Computed values

Crystal & Symmetry & lab value & Theory & Remark & Result \\
\hline
Cs2V5O13 & I4mm & - & HSE06 & - & calculated minimum vertical gap between the valence and conduction bands 2.48 eV \\
AsMnO4 & Cmcm & - & r2SCAN & the magnetic order is undecided & largest atom-resolved magnetic moment 3.23 μ_B; saturation magnetic polarisation J_s 0.00 T; energy of the lowest non-ferromagnetic order relative to the ferromagnetic state -0.4 meV per magnetic atom \\
vacancy-ordered double perovskite Cl6K2Pd & Fm-3m & formation enthalpy -1187 kJ/mol, or -1.367 eV/atom (single crystal, 298 K) & r²SCAN+rVV10 & - & ΔH_f -1.46 eV atom⁻¹ \\
F2LiLuO & P2_1/c & - & r2SCAN & - & V/N 11.6 Å^3/atom \\
Ag3Sb & Cmcm & - & r2SCAN & - & magnetization M 0.00 Bohr magnetons per atom \\
Ce2GeIr6 & R-3m & - & PBE & - & V/N 18.0 Å^3/atom \\
Ni10Cu3Al7 & R-3m & - & PBE & - & magnetization M 0.00 Bohr magnetons per atom \\
GeLiMn2 & F-43m & - & r2SCAN & - & theoretical density 5.79 g/cm^3; cohesive energy per atom 3.20 eV atom⁻¹; DOS at E_F 0.33 per eV per atom \\
Al6K4O11 & R3 & - & r2SCAN & - & ΔH_f -2.87 eV atom⁻¹ \\
Li2O3Ti & P4/nmm & - & HSE06 & - & calculated minimum vertical gap between the valence and conduction bands 4.78 eV \\
KO6Ru2Sr & I4/mmm & - & r2SCAN & - & ΔH_f -1.72 eV atom⁻¹ \\
GaV7 & Im-3m & - & PBE & - & calculated E_gap 0.00 eV \\
CuLi2P & P6_3/mmc & volume 13.67 Å³/atom (150 K, diffraction) & r2SCAN & - & V/N 13.4 Å^3/atom \\
BeNaO4P & I-4 & - & GW (G0W0 from r²SCAN) & - & calculated E_gap 9.78 eV \\
Br6Tl3Y & P2_1/c & - & r²SCAN+rVV10 & - & magnetization M 0.00 Bohr magnetons per atom \\
LaO4Pa & P4/mmm & - & r2SCAN & - & magnetization M 0.00 Bohr magnetons per atom \\